Computed values

With r2SCAN+SOC, we obtain for cubic ScN a volume of 11.4 Å³/atom. When ScN (Fm-3m) is measured, the volume is 11.39 Å³/atom (diffraction).